Computed values

Pt3Pd2In [Fddd], -1% biaxial strain in the (001) plane by r²SCAN -> unit cell dimension a 5.630 Å, cell parameter along the b axis 7.815 Å, unit-cell parameter c 17.10 Å, ρ 16.12 g cm⁻³, mean nearest-neighbour (NN) spacing 2.767 Å, distance from platinum to the closest atom in its first coordination shell 2.747 Å
Li2NbVS4 [P-6m2] by r²SCAN -> Hill-averaged shear modulus GH 61.76 GPa, E_Hill 149.3 GPa, C11 198.9 GPa, C12 52.54 GPa, C13 34.18 GPa
AlAs2Ga2P [P3m1] by WC -> E_f -0.37 eV/atom
CuFe3 [P6_3/mmc] by HSE06 (remark: doubtful: it includes the strain energy of another functional's geometry) -> E_f 0.32 eV/atom
BaNb2O6 [Pmma], (010) in-plane biaxial strain of +1.6%, no out-of-plane cell relaxation by HSE06 -> calculated minimum vertical band gap 3.847 eV [lab value: unstrained BaNb2O6 (C2221): band gap 3.77 eV (powder, diffuse reflectance)]
In5GaP6 [P3m1], +2% biaxial strain in the (0001) plane by PBEsol -> V/N 25.3 A^3/atom
Al2MgO4 spinel [Fd-3m], (110) in-plane biaxial strain of -1.5%, no out-of-plane cell relaxation by r²SCAN -> electron effective mass m* 0.40 m₀
Al2As3Bi3Ga4 [P3m1], strained +3.6% in shear between [11-20] and [0001] by PBEsol -> calculated bandgap 0.00 eV